First-principles data

| formula | symmetry | system | lab value | theory | remark | result |
|---|---|---|---|---|---|---|
| LiSeAsS | Cm | biaxially strained by -0.5% in the (100) plane | - | SCAN | doubtful | orientationally averaged effective hole mass (harmonic average) 0.098 m₀ |
| GeS2 | P42/nmc | under 1 GPa pressure | GeS2 (I-42d) at ambient pressure: volume 22.88 Å³/atom (diffraction) | r2SCAN+D3(BJ) | - | atomic volume 21 Å³ per atom |
| ScTeCl | - | nanosheet | - | HSE06 | - | calculated band gap 1.9 eV |
| Pd7PbAs2 | I4/mmm | - | - | r2SCAN-L | - | reflectance at 589 nm 57.69 %; refractive index at 589 nm 2.422; k (589 nm) 3.345; refractive index at 193 nm 1.544; k (193 nm) 1.660 |
| SbAs3Te6 | P21/m | biaxially strained by +2.4% in the (001) plane | - | HSE06 | - | calculated direct gap E_g,dir 0.778 eV; E_strained − E_unstrained 4.451 meV/atom; mean in-plane stress σ_∥ (positive = tensile) 0.911 GPa |
| V7Cr | I4/mmm | - | - | r2SCAN-L | - | atomic volume 13 Å³ per atom |
| Hf2CSe MAX phase | - | - | - | PBEsol | - | B_0 178 GPa |
| GeBi2Se4 | I-4m2 | - | - | LDA | - | formation enthalpy -0.2 eV/atom |